Computed values

compound; symmetry; system; observed; method; remark; result
rocksalt scandium arsenide; Fm-3m, No. 225; -; -; DFT-LDA; -; N(E) within ~0.2 eV of EF 0.140 states/eV per atom
orthorhombic silicon diselenide; -; +1.5% biaxial strain parallel to (001); -; DFT-LDA; doubtful: it relaxed to a cell whose proportions differ from the given one's by over 8%; "reciprocal of the direction-averaged inverse hole effective mass 1.194 m_0; E(ε) − E(0) 0.654 meV/atom; average in-plane stress (tensile positive) 0.384 GPa"
NiScO3; Pnma, No. 62; -; -; r2SCAN meta-GGA; -; net magnetic moment μ 0.60 μB per atom
WC-type molybdenum phosphide; -; +1.2% biaxial strain parallel to (0001); -; GGA-PBE; -; minimum optical phonon frequency ω_min at the Γ point (imaginary modes negative) 377.4 1/cm
ordered Si0.5Sn0.5; P63mc, No. 186; -; -; GGA-PBEsol; -; relative total energy (P-3m1 phase taken as zero) -76.34 meV/atom
TiSiC2; R3m, No. 160; lattice fixed to that of ZrSiC2; -; r2SCAN meta-GGA; without LO-TO splitting; highest phonon wavenumber at q = 0 (without LO–TO splitting) 639 1/cm
ordered MgSn0.5Si0.5O3; R3, No. 146; -; -; PBE0; -; theoretical bandgap energy 5.84 eV
GeSSe; -; 2D slab; -; GGA-PBE; -; average two-dimensional elastic modulus E2D 73.92 N/m
Pb2CGe; R3m, No. 160; -; -; LAK; doubtful: it includes the strain energy of another functional's geometry; E_form 1.00 eV/atom
indium monosulfide; -; 2D slab; -; PET-OMAD-S+D3(BJ) (machine-learned potential); -; minimum optical phonon frequency ω_min at the Γ point (imaginary modes negative) 35.75 1/cm
Mn2MgTe3; P-3m1, No. 164; -; -; SevenNet-l3i5 (machine-learned potential); -; "C44 12.86 GPa; Hill-averaged Poisson ratio 0.337; longitudinal sound speed in the polycrystalline material 3.207 km/s; transverse wave speed cT in a polycrystalline solid 1.590 km/s; Debye temperature derived from elastic moduli 181.2 K"
Zn5MgO6; P31m, No. 157; +2% biaxial strain parallel to (10-10); -; PBE0@PBE; -; theoretical minimum direct energy gap 3.450 eV
FeMn2CGa; P4/mmm, No. 123; -; -; PET-OMat-S (machine-learned potential); -; C44 67.09 GPa
ordered GaP0.5Sb0.5; P3m1, No. 156; +2% biaxial strain parallel to (0001); -; GGA-PBE; -; strain along the (0001) plane normal -0.664 %
marcasite-type ruthenium diarsenide; Pnnm, No. 58; -; band gap 0.8 eV; GW (G₀W₀@PBE); -; theoretical bandgap energy 0.81 eV
Chevrel-phase SnMo6S8; -; -; -; DFT-LDA; doubtful; N(E) within ~0.4 eV of EF 0.471 states/eV per atom
Mg2CdSe3; P-3m1, No. 164; -; -; RPBE; -; minimum optical phonon frequency ω_min at the Γ point (imaginary modes negative) 53.31 1/cm
Ni7AuIn4; P-6m2; -; -; MACE-MPA-0 (machine-learned potential); -; minimum optical phonon frequency ω_min at the Γ point (imaginary modes negative) -66.17 1/cm
Zr2VRu3Si3; Amm2; +4.5% uniaxial strain along [001], other dimensions held; -; SevenNet-0 (machine-learned potential); -; "E(ε) − E(0) 25.35 meV/atom; tension-positive uniaxial stress 11.25 GPa"
wurtzite zinc sulphide; P63mc, No. 186; -; ZnS (F-43m): highest zone-centre phonon 278 cm⁻¹ (at 16 K, by Raman scattering); r2SCAN+D3(BJ)-ATM; without LO-TO splitting; highest phonon wavenumber at q = 0 (without LO–TO splitting) 345 1/cm
rocksalt lithium hydride; -; -; -; GW (G₀W₀@LDA); -; theoretical minimum direct energy gap 4.644 eV
TaNbSb2; Imm2; -; -; GGA-PBE; -; volume per atom 21.7 Å^3/atom
LuYCl6; -; 2D slab; -; GGA-PBEsol; -; E_vac − E_VBM 8.29 eV
MoO2Se; P4/mmm, No. 123; under an applied pressure of 10 GPa; -; revPBE; doubtful; "N(E) within ~0.2 eV of EF 0.171 states/eV per atom; average vF 4.750 10⁵ m/s"